Computed values

* silver molybdate (Ag₂MoO₄) in Cm: DFT-r2SCAN cell volume per atom 14.2 Å³/atom; vs lab value: Ag2MoO4 (Fd-3m): volume = 14.45 Å³/atom (298 K, diffraction)